crystal; space group; system; theory; result; expt.
Mg2Ge3O8; C2/m; -; HSE06 with spin-orbit coupling where it matters, at 300 K; electron density-of-states effective mass (HSE06) 0.35 m0; -
La3Au4 (10-10); R-3; -; DFT-r2SCAN; work function Φ 2.84 eV; -
pyrochlore La2Hf2O7; Fd-3m; (110) surface; band alignment (HSE06, as a correction to r²SCAN); "electron barrier height Φ_e from cubic SiC calculated with HSE06 3.62 eV; HSE06 hole injection barrier from cubic SiC 0.10 eV; lowest carrier injection barrier from cubic-phase SiC calculated with HSE06 for the lowest-energy facet 0.10 eV"; -
GaAlO3; Pna2_1; -; DFT-HSE06; theoretical band gap 5.48 eV; GaAlO3 (alloy, R-3c): band gap 6.45 eV (film, XPS energy-loss onset)